## Na2BrCl (P4/mmm)
SOGGA results
cell volume per atom: 23.8 Å3/atom

## Cs2NaAsBr6 (Fm-3m)
MACE-MPA-0 (machine-learned potential) results
cell volume per atom: 35.9 Å3/atom

## Sc2InAl2N5 (C2/m)
HSE results
cell volume per atom: 10.4 Å3/atom

## ScRh2NiB (P4/mmm)
PET-OMat-S (machine-learned potential) results
cell volume per atom: 13.3 Å3/atom

## hexagonal CdTe, under uniaxial strain of -0.5% in the [0001] direction
HSE results
cell volume per atom: 35.3 Å3/atom
experiment: unstrained CdTe (F-43m): volume 34.01 Å³/atom (diffraction)

## Mg4YSc3Ir2 (Amm2), -2.25% isotropic strain within the (010) plane
GGA-PBEsol results
cell volume per atom: 20.6 Å3/atom

## Zr3SiSe (Cmcm)
HSE results
cell volume per atom: 20.5 Å3/atom

## PbGe4C (P3m1)
SCAN results
cell volume per atom: 20.3 Å3/atom

## Ga4AsPSb2 (I-4), +1% uniaxial strain along [100]
GGA-PBEsol results
cell volume per atom: 24.7 Å3/atom

## Ba2Mg3In (R-3m)
HSE results
cell volume per atom: 33.0 Å3/atom

## rock-salt MgSe (Fm-3m), -2% isotropic strain within the (001) plane
WC results
cell volume per atom: 19.7 Å3/atom

## D019 MoIr3
HSE results
cell volume per atom: 14.1 Å3/atom
experiment: volume 14.29 Å³/atom (diffraction)

## Ni6Ge2Si (P-6)
r²SCAN results
cell volume per atom: 11.4 Å3/atom

## orthorhombic GeS
r²SCAN+rVV10 results
cell volume per atom: 21.1 Å3/atom
experiment: volume 20.48 Å³/atom (diffraction)

## Ta3Pd (Pm-3n)
GGA-PBEsol results
cell volume per atom: 16.9 Å3/atom

## InBSb2 (C222)
r²SCAN results
cell volume per atom: 22.7 Å3/atom

## ScHBr2 (P63/mmc)
rVV10 results
cell volume per atom: 19.6 Å3/atom

## CdGaSbTe (R3m), +1.5% isotropic strain within the (0001) plane
GGA-PBEsol results
cell volume per atom: 31.9 Å3/atom

## AuTi2As3 (P-4m2)
r²SCAN results
cell volume per atom: 17.4 Å3/atom

## CuGa3As2Se2 (P-4m2), at 4.5 GPa
OFR2 results
cell volume per atom: 20.8 Å3/atom

## A15 Nb3Sn, under uniaxial strain of -1% in the [111] direction
MACE-MPA-0 (machine-learned potential) results
cell volume per atom: 18.9 Å3/atom
experiment: unstrained Nb3Sn (Pm-3n): volume 18.42 Å³/atom (diffraction)

## Si2SnGe (Cc)
DFT-LDA results
cell volume per atom: 23.3 Å3/atom

## Al5NP4 (Imm2)
r²SCAN+rVV10 results
cell volume per atom: 18.0 Å3/atom

## Ti4InC2Se (P-6m2)
r²SCAN results
cell volume per atom: 14.2 Å3/atom

## LaPbSOCl (Pm)
r²SCAN results
cell volume per atom: 26.3 Å3/atom

## GeSi8C (R3m)
MACE-MPA-0 (machine-learned potential) results
cell volume per atom: 18.8 Å3/atom

## WTiC2 (P31m)
r²SCAN+SOC results
cell volume per atom: 11.2 Å3/atom

## PbSO (P21212)
DFT-LDA results
cell volume per atom: 20.0 Å3/atom

## BaZrV2O8 (P-3m1)
GGA-PBEsol results
cell volume per atom: 16.5 Å3/atom

## TiBC (P63/mmc)
r²SCAN+D3(BJ)-ATM results
cell volume per atom: 8.0 Å3/atom

## WZ AlAs, under uniaxial strain of -1.2% in the [0001] direction
AM05 results
cell volume per atom: 22.8 Å3/atom
experiment: unstrained AlAs (F-43m): volume 22.67 Å³/atom (diffraction)

## SrPb4Se4S (Immm)
GGA-PBEsol results
cell volume per atom: 28.2 Å3/atom